Zr2PdAl3 in P63/mmc, #194, lithium substitutional on palladium, on 1 of 6 sublattice sites by DFT-HSE06 => ΔE_sub 2.14 eV
Pt3Ag2 in P1, #1, neutral silver vacancy defect (site 3 of 4), 30 atoms/cell by DFT-r2SCAN => average nearest-neighbor outward relaxation at the defect site -0.050 Å, greatest distance moved by any host atom 0.095 Å
PtSbAs in P213, neutral Pt-on-As antisite, 48-atom cell, from the pure elements by DFT-HSE06 (remark: doubtful: it includes the strain energy of another functional's geometry) => energy of formation 1.95 eV
Ti5TaN6 in C2/m, #12, (010) surface, 9.0 Å slab by DFT-r2SCAN => average nearest-neighbor distance 2.047 Å, film thickness t from the outermost nuclear positions 7.467 Å, smallest interatomic separation 1.988 Å
RaO in P63/mmc, #194, (11-20) surface, 15.5 Å slab by DFT-HSE06 => average nearest-neighbor distance 2.671 Å, film thickness t from the outermost nuclear positions 13.90 Å, smallest interatomic separation 2.602 Å
BiSeI in Pnma, #62, (010) surface, 8.5 Å slab by DFT-r2SCAN => computed direct gap E_g,dir 2.228 eV; vs measured: BiSeI (Pnma): smallest direct gap = 1.39 eV (film, room-temperature photoluminescence peak)
CaCoNiSi2 in I-4m2, #119, neutral calcium vacancy defect, 25-atom simulation cell, with respect to the elemental phases by r2SCAN+rVV10 => energy of formation 3.64 eV
Hf8C3N4 in C2/m, #12, tin substitutional on hafnium (next to 1 C and 4 N), on 1 of 16 sublattice sites by DFT-r2SCAN => electronic density of states near the Fermi level (within about 0.4 eV) 0.260 states/eV per atom